r²SCAN predicts that ordered CaAs0.25P2.75 (P1) (biaxial ε∥ = +1%, (100) plane) (remark: without LO-TO splitting) has an ω_max(Γ) of 468 cm⁻¹.
PET-OMat-S (machine-learned potential) gives FeCo2Zn (Fm-3m) a lowest zone-center optical phonon frequency (negative if imaginary) of 201.4 cm⁻¹.
DD-r2SCANH predicts that HfTeCl2 (R3m) has a calculated minimum direct energy gap of 2.546 eV.
GGA-PBEsol predicts that LiFeCl4 (Cmmm) (remark: doubtful: it relaxed to a cell whose proportions differ from the given one's by over 8%) has a magnetization M of 0.00 μB/atom.
PET-OMAD-S (machine-learned potential) gives CaTaGe (P4/nmm) (remark: without LO-TO splitting) an ω_max(Γ) of 222 cm⁻¹.
optPBE-vdW predicts that BaMg2AgZn (I4mm) has a cell volume per atom of 26.8 Å³ per atom.
HSE06+BSE predicts that BiAlO3 (P4mm) (at 5 GPa) has a BSE refractive index at 589 nm of 2.603.
HSE predicts that ThOsH6 (R-3m) (biaxial ε∥ = +3%, (10-10) plane) has a calculated VBM–CBM gap of 3.08 eV.
r²SCAN gives CsKH2S2 (Pm) (-2% biaxial strain in the (100) plane) a longest S bond length in the first coordination shell of 1.345 Å.
r2SCAN+SOC predicts that BaZrAg (P4/nmm) has an electronic density of states near the Fermi level (within about 0.2 eV) of 1.359 states/eV per atom.
DFT-LDA gives Sc3Si (Pm-3m) (on the lattice of Sc3Ga) an electronic density of states near the Fermi level (within about 0.2 eV) of 1.524 states/eV per atom and a ⟨vF⟩ of 2.278 10⁵ m/s.
HSE gives B1 zirconium mononitride ([001]–[110] shear strain: +2.25%) an electronic density of states near the Fermi level (within about 0.2 eV) of 0.277 states/eV per atom, a ⟨vF⟩ of 11.83 10⁵ m/s, a total energy per atom referenced to zero strain of 1.749 meV atom⁻¹ and a shearing stress (τ) of 2.519 GPa.
optB88-vdW gives Sr3BrCl5 (Amm2) a cell volume per atom of 26.8 Å³ per atom.
GGA-PBEsol predicts that Ba3SiO (Imma) has a cell volume per atom of 29.5 Å³ per atom.
vdW-DF2 gives Ta2W2Ag (I4/mmm) (at the lattice parameters of Ta2W2Ru) a lowest zone-center optical phonon frequency (negative if imaginary) of 97.85 cm⁻¹.
GGA-PBEsol predicts that Pb3Sn2SeTe4 (I4mm) (+2.4% uniaxial strain along [100]) (remark: without LO-TO splitting) has an ω_max(Γ) of 121 cm⁻¹.
WC gives ordered K0.5Na0.5TlCl2 (P2/m) (remark: doubtful: it includes the strain energy of another functional's geometry) a formation energy of -1.41 eV per atom.
r²SCAN gives LaPtNiZn (R3m) a formation energy of -0.69 eV per atom.
DD-r2SCANH predicts that TlGaSSe (C2/m) has a calculated minimum direct energy gap of 1.475 eV.
Experiment gives unstrained CdGeP2 (I-42d) a band gap of 1.8 eV. DD-RSH-CAM gives chalcopyrite cadmium germanium phosphide (uniaxially strained by -1% along [001]) a calculated VBM–CBM gap of 1.65 eV.
SOGGA gives AlMoPt6 (P4/mmm) an electronic density of states near the Fermi level (within about 0.2 eV) of 0.780 states/eV per atom.
GGA-PBEsol gives ordered Ge0.8Si0.2 (R3m) a cell volume per atom of 22.2 Å³ per atom.
r²SCAN predicts that Sr3GeN3 (R-3) has a calculated VBM–CBM gap of 0.42 eV.
RS-DDH gives AlScO3 (P21/m) a calculated minimum direct energy gap of 7.296 eV.
SevenNet-l3i5 (machine-learned potential) gives ordered In0.6Ga0.4As (R3m) (biaxial ε∥ = +3%, (0001) plane) a lowest zone-center optical phonon frequency (negative if imaginary) of 35.49 cm⁻¹.
r2SCAN+rVV10 predicts that Cu2GaSbSe4 (I-42m) has a calculated VBM–CBM gap of 0.00 eV.
r²SCAN gives NaAgF6 (R-3m) (under 1.5 GPa) (remark: without LO-TO splitting) an ω_max(Γ) of 633 cm⁻¹.
DD-RSH-CAM gives InSnF5 (Immm) (+1.5% (001) biaxial strain, out-of-plane dimension fixed) a calculated VBM–CBM gap of 5.07 eV.
PET-OMat-S+D3(BJ) (machine-learned potential) gives InAl5GaP4Sb3 (Cm) a formation energy of -0.25 eV per atom.
HSE gives ScBiS3 (R3c) (uniaxially strained by +0.8% along [1-100]) an average transverse strain of -0.267 %.
GGA-PBEsol predicts that Zr6PdIn (Pm-3) has a lowest zone-center optical phonon frequency (negative if imaginary) of 100.5 cm⁻¹, an electron-phonon coupling parameter of 0.777 and an average distance an electron travels between collisions at 300 K of 2.164 nm.
vdW-DF gives Sr2IrRhN2 (Pmmm) a cell volume per atom of 19.4 Å³ per atom.